Calculated properties

MACE-MPA-0 (machine-learned potential) gives AgNO₃ (silver nitrate) [R3̄c, rhombohedral] a mean atomic volume of 14.4 Å3/atom. Measurements on AgNO3 (Pbca) find a volume of 12.97 Å³/atom (diffraction).
DFT (PBEsol) predicts that Rb₂GeF₂Cl₄ [C2/m, monoclinic] has a static k value of 6.5.